Computed values

Q: What does rev-vdW-DF2 give for VZrCrRu (space group P4mm, #99) (same cell size and shape as TaZrCrRu)?
A: The density of states within about 0.2 eV of the Fermi level is 0.792 states/eV per atom, the mean Fermi velocity is 3.278 10⁵ m/s, the spin polarisation near the Fermi level is -37.35 % and the largest spin moment on one atom is 1.131 μB.

Q: What does r2SCAN+D3(BJ) give for Bi2OSeCl2 (space group Cm, #8) (remark: doubtful: the result may have an error that comes from the set-up or the analysis)?
A: The highest zone-centre vibration of the computed cell is 399.6 cm⁻¹.

Q: What does HSE06 give for Cd2Zn2STe3 (space group Amm2, #38)?
A: The formation energy is -0.62 eV per atom.

Task: estimate the GFN1-xTB (tight binding) result for Si3C (space group Imm2).
Answer: lowest optical phonon at the zone centre (negative if imaginary) 85.69 cm⁻¹

Task: estimate the AK13 result for MgHgZn2S4 (space group I-42m, #121).
Answer: mean electron effective mass 0.43 electron masses

Task: estimate the MACE-MPA-0 (machine-learned potential) result for CsTlTeSe4 (space group Cm).
Answer: formation energy -0.43 eV per atom

Task: estimate the r2SCAN+D3(BJ) result for Ba2Bi2O2S3 (space group C2/m, #12) (ε_biax = -1.5% in the (100) plane).
Answer: mean electronic relative permittivity 6.878 and long-wavelength refractive index (mean over directions) 2.623

Q: What does PBEsol give for YZnSn2 (space group P4/nmm)?
A: The density of states within about 0.2 eV of the Fermi level is 0.412 states/eV per atom.

Task: estimate the PET-OMat-S+D3(BJ) (machine-learned potential) result for In3GaAlP5 (space group Cm) (remark: without LO-TO splitting).
Answer: highest zone-center phonon frequency 429 cm⁻¹

Q: What does HSE06 give for NaTlFe2Se4 (space group C2, #5)?
A: The theoretical smallest direct gap is 1.703 eV and the largest spin moment on one atom is 3.454 μB.

Task: estimate the vdW-DF-cx result for ZrGeO4 (space group Cmmm) (at 2 GPa).
Answer: volume 11.3 Å³ per atom
When ZrGeO4 (I41/a) at ambient pressure is measured, the volume is 10.41 Å³/atom (diffraction).

Task: estimate the optB86b-vdW result for gamma′-Ni3Al (space group Pm-3m, #221).
Answer: lowest optical phonon at the zone centre (negative if imaginary) 203.1 cm⁻¹

Task: estimate the HSE06 result for Ga2Se2Te (space group I41md, #109) (ε_biax = -3% in the (110) plane).
Answer: theoretical smallest direct gap 2.495 eV, energy relative to the unstrained cell 7.456 meV/atom and mean in-plane stress, positive in tension -1.413 GPa

Task: estimate the PBEsol result for CaZn2PI3 (space group Pm, #6).
Answer: volume 32.3 Å³ per atom

Task: estimate the r2SCAN+D3(BJ) result for CdI2-type SnSe2 (-1% [0001] uniaxial strain) (remark: without LO-TO splitting).
Answer: highest zone-center phonon frequency 251 cm⁻¹

Task: estimate the PBEsol result for Ba3La (space group Pm-3m).
Answer: electron-phonon coupling constant λ 0.552 and electrons' mean free path at 300 K 3.366 nm